formula; symmetry; case; lab value; functional; remark; result
V₂ZnN(150); No. 63; -; -; GGA-PBEsol; -; vacuum work function 4.00 eV
Mg₆Cd₂S₇Cl₂; No. 71; -; -; r2SCAN+rVV10; -; average volume per atom 19.0 Å³ per atom
Ba₂Ge; No. 225; -; Ba2Ge (Pnma): volume 38.42 Å³/atom (diffraction); r²SCAN; -; average volume per atom 43.0 Å³ per atom
Mg₂In₂Se₅; No. 6; -; -; r2SCAN+rVV10; -; "E_exf 26.0 meV Å⁻²; exfoliation energy excluding the vdW contribution 11.7 meV Å⁻²"
RuPt₃; No. 166; -; -; r²SCAN; -; average volume per atom 14.8 Å³ per atom
AgCuMgSiS₄; No. 82; -; -; HSE; -; computed band gap 2.92 eV
HfW₂O₈; No. 12; -; -; r²SCAN; -; total magnetic moment per atom 0.00 μB/atom
NiV₂O₆; No. 12; -; -; r2SCAN+U+rVV10; -; "density ρ 4.44 g/cm^3; energy above the convex hull of competing phases 11 meV/atom"
Tl₂HgCdInTa₃O₁₄; No. 15; -; -; r2SCAN+rVV10; -; heat of formation -2.10 eV atom⁻¹
MgTi₂N; No. 164; -; -; r²SCAN; -; "density ρ 3.82 g/cm^3; energy above the convex hull of competing phases 48 meV/atom; cohesive energy 5.01 eV atom⁻¹; density of states at the Fermi level 0.66 per eV per atom"
Sc2Ge2O7; I-42d; -; -; r²SCAN; -; average volume per atom 10.1 Å³ per atom
Li₂BaTa₂O₇; No. 139; -; -; r²SCAN; -; heat of formation -3.03 eV atom⁻¹
Co2Pt3Ga; Cmmm; -; -; r²SCAN; -; heat of formation -0.31 eV atom⁻¹
HfAl4C4; P-3m1; interstitial He; -; r²SCAN; -; change in total magnetization of the cell upon insertion of one He atom 0.00 Bohr magnetons
PdAuBi₃; No. 11; slab: large; -; r²SCAN; +0.64 eV on another face; r²SCAN adsorption energy difference ΔE_H − ΔE_CO 0.95 eV
BeWN₂(0001); No. 160; -; -; r²SCAN; may be polar; specific surface energy 2.37 J m⁻²
NaNbN2; I-42d; -; -; r²SCAN; -; "shear modulus of elasticity 35 GPa; Young modulus 90 GPa"
AgIn26As26I; R3m; -; -; GGA-PBEsol; -; average volume per atom 28.4 Å³ per atom
FeGe₁₆Si₆O₄₄(PO₄); No. 5; (201) facet; -; r²SCAN; may be polar; specific surface energy 1.22 J m⁻²
SrLa₁₅Ni₈O₂₄F₁₆; No. 1; -; -; r2SCAN+U; the magnetic order is undecided; "maximum local magnetic moment 1.68 Bohr magnetons; net magnetization 0.10 T; energy of the lowest non-ferromagnetic order relative to the ferromagnetic state -13 meV per magnetic atom"
SrCaO2; R-3m; -; -; HSE; -; "computed smallest valence-to-conduction band separation at the same k-point 5.19 eV; computed energy gap including spin-orbit interaction 4.92 eV"
Zr₂WOs₃(123̄2); No. 166; -; -; r²SCAN; -; vacuum work function 3.93 eV
LaSi; No. 141; -; LaSi (Pnma): formation enthalpy -130 kJ/mol (298 K); r2SCAN+rVV10; -; heat of formation -0.78 eV atom⁻¹
Fe₂SnSe₅; No. 14; -; -; r2SCAN+rVV10; -; average volume per atom 19.1 Å³ per atom